DFT results

crystal & space group & case & measured & theory & remark & result \\
\hline
ScAgSe2 & P-3m1 & at 3 GPa & - & DFT (PBEsol) & - & volume 20.1 Å³ per atom \\
Hf3O8Zr & #115 & - & - & TM & - & volume 11.1 Å³ per atom \\
CsNa2Sb & R-3m & - & - & PET-MAD-S 1.6 (machine-learned potential) & - & frequency of the lowest Γ-point optical mode (negative values denote imaginary frequencies) 46.35 cm^-1 \\
InNZr2 & #166 & - & - & MACE-MPA-0 (machine-learned potential) & without LO-TO splitting & top zone-centre optical mode 425 cm^-1 \\
K3SbSe3 & #160 & - & - & DFT (PBEsol) & - & static dielectric constant ε0 9.0 \\
BaRh2GeP & I4mm & - & - & DFT (PBEsol) & - & intrinsic resistivity at 300 K 34.3 uOhm cm \\
AuPd2Sc3 & #123 & - & - & DFT (PBEsol) & - & ρ0λ along c 9.479 10⁻¹⁶ Ω m² \\
CdLiP & #166 & - & - & DFT (PBEsol) & - & elastic stiffness coefficient c33 88.65 GPa; elastic stiffness coefficient c44 28.23 GPa; Voigt-Reuss-Hill Poisson ratio ν_VRH 0.238; isotropic aggregate VP 4.713 km/s; isotropic aggregate VS 2.764 km/s; Debye temperature (elastic) 344.1 K \\
GeSi3Sn6 & #160 & -1% uniaxial strain along [11-20] & - & DFT-LDA & - & strain energy 0.652 meV/atom; longitudinal stress in uniaxial tension (+) or compression (−) -0.860 GPa \\
D022-Mn3Ga & I4/mmm & +2% uniaxial strain along [001] & - & r2SCAN meta-GGA & - & strain averaged over the two transverse directions -0.532 % \\
barium dioxide & #63 & -2.4% uniaxial strain along [010] & unstrained BaO2 (I4/mmm): volume 16.33 Å³/atom (diffraction) & GAM & - & volume 21.5 Å³ per atom \\
Al2BeSe3Te & #1 & - & - & r2SCAN meta-GGA & - & ΔEf -0.86 eV per atom \\
CrPd2 & #69 & - & - & HSE06 hybrid DFT & - & theoretical electronic band gap 0.00 eV \\
MnTe4Zn3 & #111 & - & - & DFT (PBEsol) & - & unit cell dimension a 6.100 angstrom; cell parameter along the c axis 6.085 angstrom; ρ 5.585 g cm⁻³; mean nearest-neighbour (NN) spacing 2.636 angstrom \\
CZnZr2 & #166 & - & - & HSEsol & - & N(E) within ~0.2 eV of EF 0.283 states/eV per atom; average vF 5.772 10⁵ m/s \\
ZnNiP & I4/mmm & - & - & HSE06 hybrid DFT & - & theoretical electronic band gap 0.00 eV \\